Computed values

- ScPO₄ (scandium phosphate) in C222₁: HSE calculated band gap 6.72 eV [measured: ScPO4 (I41/amd): optical gap = 7.0 eV (single crystal, excitonic)]